Computed values

[DFT (PBEsol)] orthorhombic SnAuAgLi2S4 (I222) (remark: without LO-TO splitting): ω_max(Γ) = 380 1/cm
[DFT (PBEsol)] tetragonal Al3Rh2Ti (P4/mmm) (remark: without LO-TO splitting): ω_max(Γ) = 396 1/cm
[DFT-LDA] α-GeTe (R3m) (remark: without LO-TO splitting): ω_max(Γ) = 135 1/cm [measured: highest zone-centre phonon = 127 cm⁻¹ (rhombohedral ferroelectric, Raman scattering)]
[DFT (PBEsol)] rhombohedral Lu2MgGeO6 (R3), biaxially strained by +2.4% in the (0001) plane, cell otherwise fixed (remark: without LO-TO splitting): ω_max(Γ) = 612 1/cm
[HSE06 hybrid DFT] ZnSe (P3m1), on the lattice of ZnS (remark: without LO-TO splitting): ω_max(Γ) = 293 1/cm [measured: unstrained ZnSe (zinc blende, F-43m): highest zone-centre phonon = 205 cm⁻¹ (powder, 300 K, Raman scattering)]
[r2SCAN+rVV10] SnWS4 (P2/m) (remark: without LO-TO splitting): ω_max(Γ) = 362 1/cm
[PET-OMat-S (machine-learned potential)] tetragonal Pt3Hf2 (I4/mmm) (remark: without LO-TO splitting): ω_max(Γ) = 163 1/cm
[DFT-LDA] monoclinic CdSbP (C2), +1.5% [100] uniaxial strain (remark: without LO-TO splitting): ω_max(Γ) = 422 1/cm
[DFT-LDA] trigonal VHfI6 (P-31m) (remark: not the ground state; without LO-TO splitting): ω_max(Γ) = 227 1/cm
[DFT (PBEsol)] monoclinic InSb3P2As2 (Cm) (remark: without LO-TO splitting): ω_max(Γ) = 312 1/cm
[r2SCAN meta-GGA] hexagonal V2CuAgO4 (P-6m2) (remark: doubtful; without LO-TO splitting): ω_max(Γ) = 695 1/cm
[BEEF-vdW] RbCl2F (P4/mmm) (remark: without LO-TO splitting): ω_max(Γ) = 422 1/cm
[r2SCAN meta-GGA] cubic Fe5Hf (F-43m), pressurized to 2.5 GPa (remark: without LO-TO splitting): ω_max(Γ) = 420 1/cm
[PET-MAD-S 1.6+D3(BJ) (machine-learned potential)] trigonal AgYSe2 (P3m1) (remark: without LO-TO splitting): ω_max(Γ) = 215 1/cm
[HSE06 hybrid DFT] cubic PtCa4 (Pm-3m) (remark: without LO-TO splitting): ω_max(Γ) = 208 1/cm
[HSE06 hybrid DFT] trigonal Ga3Cu2 (P-3m1), +0.75% [0001] uniaxial strain (remark: without LO-TO splitting): ω_max(Γ) = 215 1/cm
[HSE06 hybrid DFT] trigonal MoAl2Ba3O9 (P-3m1), pressurized to 6 GPa (remark: without LO-TO splitting): ω_max(Γ) = 795 1/cm
[HSE06 hybrid DFT] rhombohedral Zn4NiY (R3m), at the lattice parameters of YPdZn4 (remark: without LO-TO splitting): ω_max(Γ) = 239 1/cm
[r2SCAN meta-GGA] ZnHg3SeTe3 (R3m) (remark: without LO-TO splitting): ω_max(Γ) = 180 1/cm
[r2SCAN meta-GGA] ScZrRhCu (F-43m), +2.25% biaxial strain in the (001) plane, other dimensions held (remark: without LO-TO splitting): ω_max(Γ) = 226 1/cm
[r2SCAN meta-GGA] tetragonal AlNiCaSi2 (I-4m2), at the lattice parameters of CaPdAlSi2 (remark: without LO-TO splitting): ω_max(Γ) = 392 1/cm
[SevenNet-l3i5 (machine-learned potential)] rhombohedral CuLaSeTe (R-3m) (remark: without LO-TO splitting): ω_max(Γ) = 174 1/cm
[PET-OMat-S (machine-learned potential)] SrAl2Ge2O8 (P-3) (remark: without LO-TO splitting): ω_max(Γ) = 1037 1/cm
[SevenNet-l3i5 (machine-learned potential)] tetragonal ZnRuBa2N (P4/mmm) (remark: doubtful: it relaxed to a cell whose proportions differ from the given one's by over 8%; without LO-TO splitting): ω_max(Γ) = 335 1/cm